Computed values

With r²SCAN+D3(BJ), we obtain for SnZr2S2Se4 in C2, no. 5 an atomic volume of 25.3 Å³ per atom.
Calculations on ordered Si0.5Sn0.5 in P63mc, no. 186 (-1% biaxial strain in the (0001) plane) with HSE06 yield an atomic volume of 26.7 Å³ per atom.
With HISS, we obtain for In5N4As in Imm2 an atomic volume of 17.1 Å³ per atom.
Calculations on Pt5Au in P4/mmm, no. 123 with LDA (remark: without LO-TO splitting) yield a top zone-centre optical mode of 200 1/cm.
Calculations on HfWPt4 in Pmmm with r2SCAN yield a DOS within ~0.2 eV of EF of 0.461 states/eV per atom, a Hill shear modulus of 105.8 GPa, a polycrystalline Young's modulus (Hill) of 279.7 GPa, a νH of 0.322, a vL (polycrystal) of 4.503 km/s and a polycrystalline shear wave velocity of 2.309 km/s.
Calculations on FeCu4S4 in I-42m, no. 121 with PBEsol yield a magnetization M of 0.44 μB/atom.
Calculations on Heusler YAu2In with HSE06 yield a DOS within ~0.2 eV of EF of 0.342 states/eV per atom and an average Fermi velocity of 9.610 10⁵ m/s.
Calculations on KH2PO3S in Cm, no. 8 with MS0 yield an atomic volume of 14.6 Å³ per atom. In experiments on it, the volume is 14.40 Å³/atom (293 K, diffraction).